Computed values

MACE-MPA-0 (machine-learned potential) gives Ni6CuGe (nickel copper germanide) (space group P-6m2, #187) a formation energy of -0.10 eV/atom.
In the lab, unstrained SiSe2 (Ibam) shows a volume of 28.28 Å³/atom (diffraction). rVV10 gives silicon diselenide (SiSe2) (space group P-3m1, #164) (+0.75% (0001) biaxial strain) a volume of 22.6 Å³/atom.
HSE06 hybrid DFT gives SrPb3Ti4O12 (strontium lead titanium oxide) (space group Amm2, #38) a computed band gap of 3.04 eV.
DFT (PBEsol) gives GdCoGe3 (gadolinium cobalt germanide) (space group Cmmm, #65) a formation energy of -0.61 eV/atom.
In experiments on VO2 (Pnma), the volume is 11.21 Å³/atom (diffraction). r2SCAN meta-GGA gives paramontroseite vanadium dioxide a volume of 10.5 Å³/atom.
DFT (PBEsol) predicts that lanthanum oxyorthosilicate (La2SiO5) (space group C2/c, #15) (-1.5% (001) biaxial strain) (remark: without LO-TO splitting) has a highest zone-center phonon frequency of 932 cm-1.
r2SCAN meta-GGA predicts that Zr2Te (zirconium telluride) (space group P6_3/mmc, #194) (at the lattice parameters of Ti2Te) has a density of states within about 0.2 eV of the Fermi level of 0.342 states/eV per atom, a shear modulus (Hill average) of 51.58 GPa, a Young's modulus (Hill average) of 141.9 GPa, an elastic constant C11 of 215.0 GPa, an elastic constant C12 of 157.8 GPa and an elastic constant C13 of 170.4 GPa.
DFT-LDA predicts that Ge3Sn4 (space group P-3m1) has a density of states within about 0.2 eV of the Fermi level of 0.502 states/eV per atom.